Ce2MnN3 (Immm): theory against experiment

Formation energy: calculated: DFT (r2SCAN) -1.484 eV/atom; DFT (PBEsol) -1.362 eV/atom; r2SCAN+rVV10 -1.546 eV/atom | experiment: -928 kJ/mol, or -1.603 eV/atom (formation enthalpy, oxide-melt drop solution calorimetry)
Volume: calculated: DFT (PBEsol) 13 Å³/atom; r2SCAN+rVV10 13.59 Å³/atom; DFT (r2SCAN) 13.74 Å³/atom | experiment: 13.41 Å³/atom (diffraction)